Calculated properties

Experiment gives unstrained AlP (zincblende, F-43m) a density of 2.42 g/cm³ (298 K).
Q: What does DFT-r2SCAN give for wurtzite aluminum phosphide (+1.6% (0001) biaxial strain)?
A: The lattice constant a is 3.924 Å, the lattice constant c is 6.300 Å, the density is 2.291 g/cm³, the mean distance to the nearest neighbour is 2.381 Å, the shortest distance from P to its first shell of neighbours is 2.381 Å and the longest distance from P to its first shell of neighbours is 2.392 Å.

Task: estimate the DFT-r2SCAN result for monoclinic GeSi₄ (space group C2/m, monoclinic).
Answer: lattice constant a 12.85 Å, lattice constant b 3.876 Å, lattice constant c 9.491 Å, density 2.986 g/cm³, mean distance to the nearest neighbour 2.360 Å and β of the conventional cell 119.5 °

Q: What does DFT-r2SCAN give for YScAg4 (space group C2/m) (+1.5% biaxial strain in the (010) plane)?
A: The lattice constant a is 9.875 Å, the lattice constant b is 3.559 Å, the lattice constant c is 7.394 Å, the density is 7.769 g/cm³, the mean distance to the nearest neighbour is 2.935 Å and the shortest distance from Y to its first shell of neighbours is 3.050 Å.

Measurements on CdSe (F-43m) find a = 6.08 Å (zincblende, 300 K) and a density of 5.66 g/cm³ (zinc blende).
Task: estimate the DFT-HSE06 result for zinc-blende cadmium selenide (space group F-43m, cubic).
Answer: lattice constant a 6.144 Å, density 5.481 g/cm³, mean distance to the nearest neighbour 2.660 Å and mean distance from Cd to its 4 nearest neighbours 2.661 Å

In experiments on unstrained ZnSnO3 (R3c), a = 5.262, c = 14.003 Å (powder).
Q: What does DFT-r2SCAN give for LiNbO3-type zinc metastannate (space group R3c, rhombohedral) (uniaxially strained by +3% along [1-100])?
A: The lattice constant a is 5.375 Å, the lattice constant c is 13.90 Å, the density is 6.788 g/cm³, the mean distance to the nearest neighbour is 2.005 Å, the shortest distance from Sn to its first shell of neighbours is 2.032 Å and the longest distance from Sn to its first shell of neighbours is 2.129 Å.

Q: What does DFT-r2SCAN give for tetragonal MgZn₂O₃ (space group I-4m2, tetragonal) (P = 15 GPa)?
A: The lattice constant a is 3.164 Å, the lattice constant c is 12.99 Å, the density is 5.183 g/cm³, the mean distance to the nearest neighbour is 1.913 Å, the shortest distance from Zn to its first shell of neighbours is 1.923 Å and the longest distance from Zn to its first shell of neighbours is 1.926 Å.

Task: estimate the DFT-r2SCAN result for trigonal Al₂NP (space group P3m1, trigonal) (+1.6% (11-20) biaxial strain).
Answer: lattice constant a 3.496 Å, lattice constant c 5.847 Å, density 2.689 g/cm³, mean distance to the nearest neighbour 2.033 Å, shortest distance from P to its first shell of neighbours 2.256 Å and longest distance from P to its first shell of neighbours 2.385 Å

Task: estimate the DFT-r2SCAN result for trigonal InSnSb (space group P3m1, trigonal).
Answer: lattice constant a 4.337 Å, lattice constant c 5.441 Å, density 6.657 g/cm³, mean distance to the nearest neighbour 3.023 Å, shortest distance from Sn to its first shell of neighbours 2.979 Å and longest distance from Sn to its first shell of neighbours 3.194 Å

As measured, ZnGa2S4 (I-4) has a = 5.274, c = 10.44 Å (defect chalcopyrite, 298 K, structure assignment uncertain) and a density of 3.8 g/cm³ (defect chalcopyrite, structure assignment uncertain).
Q: What does DFT-r2SCAN give for defect chalcopyrite ZnGa2S4 (space group I-4)?
A: The lattice constant a is 5.307 Å, the lattice constant c is 10.39 Å, the density is 3.781 g/cm³ and the mean distance to the nearest neighbour is 2.292 Å.

Task: estimate the DFT-r2SCAN result for monoclinic HgZnS₂ (space group Cm, monoclinic).
Answer: lattice constant a 13.21 Å, lattice constant b 3.960 Å, lattice constant c 6.979 Å, density 6.086 g/cm³, mean distance to the nearest neighbour 2.389 Å and β of the conventional cell 99.41 °

Task: estimate the DFT-HSE06 result for tetragonal AgCuIn₂Te₄ (space group I-4, tetragonal).
Answer: lattice constant a 6.376 Å, lattice constant c 12.73 Å, density 5.849 g/cm³, mean distance to the nearest neighbour 2.691 Å, shortest distance from Te to its first shell of neighbours 2.621 Å and longest distance from Te to its first shell of neighbours 2.821 Å

Q: What does DFT-r2SCAN give for rhombohedral Zr₂VFe₃ (space group R-3m, rhombohedral) (P = 16 GPa) (remark: doubtful)?
A: The lattice constant a is 4.931 Å, the lattice constant c is 11.81 Å, the density is 8.032 g/cm³, the mean distance to the nearest neighbour is 2.569 Å, the shortest distance from Fe to its first shell of neighbours is 2.429 Å and the longest distance from Fe to its first shell of neighbours is 2.869 Å.

In experiments on unstrained Au2S (Pn-3m), a = 5.021 Å (diffraction). In experiments on unstrained Au2S (cubic, Pn-3m), the density is 11 g/cm³ (298 K).
Task: estimate the DFT-HSE06 result for Au2S (space group Pn-3m) (+0.8% uniaxial strain along [111]).
Answer: lattice constant a 5.306 Å, density 9.473 g/cm³, mean distance to the nearest neighbour 2.297 Å, shortest distance from S to its first shell of neighbours 2.297 Å, longest distance from S to its first shell of neighbours 2.299 Å and mean transverse strain -0.353 %

Q: What does HSE06+D3 give for hexagonal TiClI₃ (space group P6₃mc, hexagonal) (P = 1.5 GPa)?
A: The lattice constant a is 8.137 Å, the lattice constant c is 6.507 Å, the density is 4.131 g/cm³, the mean distance to the nearest neighbour is 2.374 Å, the shortest distance from Cl to its first shell of neighbours is 2.163 Å and the longest distance from Cl to its first shell of neighbours is 2.163 Å.

Measurements on unstrained NbC (Fm-3m) find a density of 7.8 g/cm³ (298 K). Measurements on unstrained NbC (NaCl type, Fm-3m) find a = 4.44 Å.
Task: estimate the DFT-PBEsol result for B1 niobium carbide (uniaxially strained by +1.5% along [111]).
Answer: lattice constant a 4.460 Å, density 7.855 g/cm³, mean distance to the nearest neighbour 2.230 Å, shortest distance from Nb to its first shell of neighbours 2.230 Å, longest distance from Nb to its first shell of neighbours 2.230 Å and mean transverse strain -0.402 %

Task: estimate the DFT-r2SCAN result for hexagonal K₂AgCuTe₂ (space group P-6m2, hexagonal).
Answer: lattice constant a 4.635 Å, lattice constant c 9.818 Å, density 4.589 g/cm³ and mean distance to the nearest neighbour 2.992 Å